SevenNet-l3i5 (machine-learned potential) gives Ni2B in I4/mcm a volume of 9 Å³/atom. When it is measured, the volume is 8.82 Å³/atom (diffraction). PBEsol predicts that FeSc3Y3P2 in Amm2 has a volume of 20 Å³/atom. r2SCAN+D3(BJ)-ATM gives layered α-AlLiO2 a volume of 8 Å³/atom. In experiments on AlLiO2 (P41212), the volume is 10.52 Å³/atom (diffraction). PBEsol predicts that SnSi2Ge3 in Imm2 has a volume of 24 Å³/atom. MACE-MPA-0+D3(BJ) (machine-learned potential) gives LaOI in P4/nmm a volume of 25 Å³/atom. As measured, LaOI (P4/nmm) has a volume of 26.12 Å³/atom (diffraction). MACE-MPA-0 (machine-learned potential) predicts that Zn2CdO3 in C2 has a volume of 14 Å³/atom. GFN1-xTB (tight binding) gives Al4SbPAs2 in Pm a volume of 22 Å³/atom. r2SCAN+rVV10 gives GeBi2Te4 in R-3m a volume of 33 Å³/atom. Measurements on it find a volume of 29.61 Å³/atom (diffraction). r2SCAN predicts that TaNbN2 in Cmc21 has a volume of 11 Å³/atom. MACE-MPA-0+D3(BJ) (machine-learned potential) predicts that GaIn2Sc3N6 in C2/m has a volume of 11 Å³/atom. SevenNet-0 (machine-learned potential) predicts that TiZrHfN3 in P3m1 has a volume of 11 Å³/atom. PBE+D3(BJ) predicts that Zr2Br3Cl5 in P1 has a volume of 30 Å³/atom. PET-OMAD-S (machine-learned potential) gives InScF6 in R-3 a volume of 16 Å³/atom. GFN1-xTB (tight binding) gives wurtzite SiC a volume of 11 Å³/atom. As measured, SiC (P63mc) has a volume of 10.34 Å³/atom (diffraction). MACE-MPA-0 (machine-learned potential) gives ZrScAg6 in P-6m2 a volume of 19 Å³/atom. r2SCAN gives AlScN2 in P3m1 a volume of 12 Å³/atom. revPBE gives GaAl3SbAs3 in R3m a volume of 26 Å³/atom. rev-vdW-DF2 predicts that 2H-TaS2 has a volume of 19 Å³/atom. In the lab, TaS2 (P63/mmc) shows a volume of 19.18 Å³/atom (diffraction). MACE-MPA-0 (machine-learned potential) gives MoW in Cmmm a volume of 16 Å³/atom. PBE gives TiP2O7 in P21 a volume of 14 Å³/atom. PBEsol predicts that In8AsP3Sb4 in P3m1 has a volume of 30 Å³/atom. PBEsol predicts that α-AlPO4 has a volume of 13 Å³/atom. In the lab, AlPO4 (P3121) shows a volume of 12.89 Å³/atom (diffraction). rev-vdW-DF2 predicts that orthorhombic SnSe in Pnma has a volume of 27 Å³/atom. Experimentally, SnSe (Fm-3m) has a volume of 27.27 Å³/atom (diffraction). PBEsol gives SnO2 in P3221 a volume of 16 Å³/atom. When SnO2 (P42/mnm) is measured, the volume is 11.92 Å³/atom (diffraction).